Formula, Space group, System, lab value, Theory, Volume [Å³/atom]
rhombohedral Hg₆PbSe₇, R3m, -, -, PBE+D3, 31.5
3R-moly disulfide, -, +0.8% uniaxial strain along [11-20], unstrained MoS2 (R3m): volume = 17.73 Å³/atom (diffraction), PET-OMAD-S+D3(BJ) (machine-learned potential), 16.2